Computed values

Within HSE06 hybrid DFT, ordered Ba0.25Sr0.5Ca0.25S (Cmmm) is found to have a volume of 28 Å³ per atom. NiTaSi (F-43m) was studied in DFT (PBEsol), where its volume equals 15 Å³ per atom. Within PET-OMAD-S (machine-learned potential), InSc4SeS2 (P2/m) is found to have a volume of 19 Å³ per atom. PbMg7S4Se2Te2 (I4mm) was studied in DFT (PBEsol), where its volume equals 21 Å³ per atom. Within r2SCAN+D3(BJ), Ra2GeO4 (I4/mmm) is found to have a volume of 16 Å³ per atom. Within DFT (PBEsol), Co12W2Ta (I4/m) is found to have a volume of 11 Å³ per atom. Ti6C3SO (C2) was studied in HSE06 hybrid DFT, where its volume equals 12 Å³ per atom. NbTe2 (Cm) was studied in r2SCAN+D3(BJ), where its volume equals 27 Å³ per atom. Experiment gives NbTe2 (C2/m) a volume of 26.20 Å³/atom (diffraction). Within r2SCAN meta-GGA, In2Lu6S7O5 (P1) is found to have a volume of 19 Å³ per atom. Fe6ZrGe6 (P6/mmm) was studied in r2SCAN meta-GGA (remark: not the ground state; doubtful), where its volume equals 14 Å³ per atom. Experimentally, it has a volume of 13.59 Å³/atom (diffraction). ordered Hf2Zr1.5Ti1.5Rh (R-3m) was studied in PET-OMAD-S (machine-learned potential), where its volume equals 19 Å³ per atom. Within vdW-DF-C09, CuZn3O4 (Pm-3m) is found to have a volume of 9 Å³ per atom. YLaO2 (R-3m) was studied in r2SCAN+D3(BJ)-ATM, where its volume equals 21 Å³ per atom. Hf2VSe4S2 (C2/m) was studied in r2SCAN+rVV10, where its volume equals 23 Å³ per atom. Within r2SCAN meta-GGA, Hf4Pt2NiPdGe4 (Cm) is found to have a volume of 18 Å³ per atom. ordered Ga0.75Al0.125In0.125As0.875Sb0.125 (Cm) was studied in HSE06 hybrid DFT, where its volume equals 24 Å³ per atom. NiPd4Fe3 (I4/mmm) was studied in SevenNet-l3i5 (machine-learned potential), where its volume equals 14 Å³ per atom. CaPb4Se5 (I4/m) was studied in GFN1-xTB (tight binding), where its volume equals 25 Å³ per atom. InCu2Mn (Fm-3m) was studied in AM05, where its volume equals 14 Å³ per atom. Experimentally, it has a volume of 14.80 Å³/atom (diffraction). Within MACE-MPA-0 (machine-learned potential), ordered Ba1.5Sr1.5Sn0.5Ge0.5O (R-3m) is found to have a volume of 30 Å³ per atom. Within HSE06 hybrid DFT, Nb3Mo2Co (P4/mmm) is found to have a volume of 16 Å³ per atom. Within DFT (PBEsol), Pt3Hf2Mg2 (R-3m) is found to have a volume of 19 Å³ per atom. NiAs-type BaO was studied in r2SCAN meta-GGA, where its volume equals 21 Å³ per atom. Within PET-OMat-S (machine-learned potential), BiRhCa (Pnma) is found to have a volume of 24 Å³ per atom.